According to r²SCAN, Ga3LiRu2 (#65) has a ρλ figure of merit along the worst transport axis of 23.4 ×10⁻¹⁶ Ω m².
According to r²SCAN, P2SbSc6Se3 (#12) has a Sc-3d N(E_F) per eV per Sc atom of 0.64, a Sb-5s N(E_F) per eV per Sb atom of 0.005, a Sb-5p N(E_F) per eV per Sb atom of 0.10, a P-3p N(E_F) per eV per P atom of 0.036 and a Se-4p N(E_F) per eV per Se atom of 0.059.
As measured, Cl6Rb2Ti (Fm-3m) has a volume of 27.13 Å³/atom (diffraction). According to r²SCAN+rVV10, vacancy-ordered double perovskite Cl6Rb2Ti has a V/N of 27 Å³ per atom.
According to r²SCAN shifted to the HSE06 gap, CuF6K3 (#14) has a zero-frequency electronic refractive index of 1.48, a high-frequency relative permittivity of 2.19, a n(589 nm) of 1.50, a birefringence in the long-wavelength limit of 0.004, a birefringence Δn at 589 nm of 0.004 and an Abbe no. of 32.